We ran PET-OMAD-S (machine-learned potential) on TaWCO (P3m1) and found that its cell volume per atom is 12 Å³/atom. When Y2Sc2Al3N7 (R-3m) is calculated with PET-OMat-S (machine-learned potential), the cell volume per atom is 11 Å³/atom. When Hg2Cd2S3Se (P3m1) is calculated with Stillinger-Weber (force field), the G_VRH is 29.94 GPa, the modulus of elasticity (Hill average) is 77.28 GPa, the second-order elastic constant C11 is 103.8 GPa, the second-order elastic constant C12 is 42.08 GPa, the second-order elastic constant C13 is 38.26 GPa and the second-order elastic constant C33 is 108.5 GPa. We ran r2SCAN meta-GGA on an isolated sheet of Sb4Se5S (uniaxial ΔL/L_0 = +1.6% along the in-plane direction orthogonal to a shortest lattice vector) and found that its theoretical band gap is 1.3 eV. We ran optB88-vdW on WMoS4 (Pmma) and found that its theoretical band gap is 0.9 eV. When WMoS4 (alloy, P63/mmc) is measured, the band gap is 1.4 eV (photoluminescence at ambient conditions). We ran rev-vdW-DF2 on In2TeSe (R3m) and found that its cell volume per atom is 34 Å³/atom. We ran DFT-LDA on HfZr3Si4 (Pm) and found that its mean density of states in a window of roughly ±0.2 eV centred on E_F is 0.255 states/eV per atom. We ran r2SCAN+rVV10 on CdI2-type MgI2 (P-3m1) (-0.8% biaxial strain in the (0001) plane) and found that its cell volume per atom is 34 Å³/atom. Measurements on unstrained MgI2 (P-3m1) find a volume of 34.18 Å³/atom (150 K, diffraction). We ran SevenNet-0 (machine-learned potential) on GaAlN2 (P3m1) (under uniaxial strain of +1.2% in the [1-100] direction) and found that its strain energy per atom is 1.302 meV/atom and its σ (uniaxial, tension positive) is 3.133 GPa. We ran DFT (PBEsol) on Pt2CoNi (P2/m) and found that its net magnetic moment μ is 0.8 μ_B/atom. When Sn2GeSi (Pmm2) (under uniaxial strain of -1% in the [001] direction) is calculated with MACE-MPA-0 (machine-learned potential), the cell volume per atom is 28 Å³/atom. When Ca3SeTe2 (P-6m2) is calculated with DFT (PBEsol), the theoretical direct gap E_g,dir is 2.358 eV. We ran r2SCAN+rVV10 on SnReSe2Te2 (Pm) (at p = 4.5 GPa) and found that its cell volume per atom is 23 Å³/atom. When PbHfO2S (Pmm2) (at p = 16 GPa) is calculated with DFT (PBEsol), the cell parameter a is 3.978 Å, the cell length b is 4.842 Å, the lattice parameter c is 3.991 Å, the ρ is 9.716 g/cm^3, the avg. NN distance r_NN is 2.237 Å and the d_min(O–first shell) is 1.985 Å. We ran PET-OMat-S (machine-learned potential) on Cs4V2S5 (Cm) (-1.6% biaxial strain in the (010) plane) and found that its cell volume per atom is 43 Å³/atom. We ran DFT (PBEsol) on lithium lanthanum double tungstate (I-4) and found that its cell volume per atom is 13 Å³/atom.